Simulation summary

As measured, Mo2Se3Te (alloy, P63/mmc) has an optical gap of 1.42 eV (1 layer, photoluminescence peak). PBEsol0 gives Mo2Se3Te [P3m1] (+1.6% biaxial strain in the (0001) plane) a theoretical minimum direct band gap of 2.086 eV.
HSE06@PBE predicts that BaPbZr2O6 (barium lead zirconium oxide) [Pmm2] ([001] axis strained uniaxially by +1.5%) has a theoretical minimum direct band gap of 5.022 eV.
DFT-LDA gives Zn2Ge3Sn3O8 [P4mm] a theoretical minimum direct band gap of 1.126 eV.
DFT-LDA gives Sc3GaN4 (scandium gallium nitride) [Pmmm] a theoretical minimum direct band gap of 0.370 eV.
PBE0@PBE gives GaAl2F9 (gallium aluminum fluoride) [P4/mmm] a theoretical minimum direct band gap of 9.017 eV.
DFT (r2SCAN) gives rubidium hexafluoroplatinate(IV) [P-3m1] (+2.25% shear deformation between [11-20] and [1-100]) a theoretical minimum direct band gap of 3.252 eV.
HSE06@PBE predicts that Ge3Si3N8 [Cc] (+1.5% (001) biaxial strain) has a theoretical minimum direct band gap of 4.266 eV.
HSE06@PBE gives LiBGeO4 [I-4] ((001) in-plane biaxial strain of +2.4%, no out-of-plane cell relaxation) a theoretical minimum direct band gap of 6.737 eV.